Calculated properties

Compound & Symmetry & System & measured & Functional & Atomic volume [Å^3/atom] \\
\hline
ZrMoN₂ & P6̄m2 & 7.5 GPa & - & DFT-PBEsol & 10.4 \\
InAlN₂ & P3m1 & - & - & SevenNet-0 (machine-learned potential) & 13.3 \\
TaMoC₂ & C2/m & - & - & DFT-PBE & 10.9 \\
Ni₂AgGe & Fm3̄m & - & - & RPBE & 13.8 \\
PbIn & R3̄m & - & - & DFT (LDA) & 26.9 \\
buetschliite (K₂CaC₂O₆) & - & under biaxial strain of -1% in the (0001) plane & unstrained K2CaC2O6 (R-3m): volume 13.83 Å³/atom (diffraction) & SCAN & 13.5 \\
HfTi₃S₈ & Cm & - & - & DFT-PBEsol & 20.2 \\
Hg₂ClI & I4mm & uniaxial [110] strain of +2% & - & DFT (LDA) & 29.6 \\
Ge3Si & P-4m2 & - & - & DFT-PBE & 23.1 \\
MnP-type NiGe & - & under biaxial strain of +2% in the (001) plane & unstrained NiGe (Pnma): volume 13.40 Å³/atom (diffraction) & DFT-PBE & 14.0 \\
Mg₇Li & P6̄m2 & - & - & vdW-DF-cx & 22.4 \\
Pt₃Cd₇ & Im3̄m & - & - & DFT-PBEsol & 20.7 \\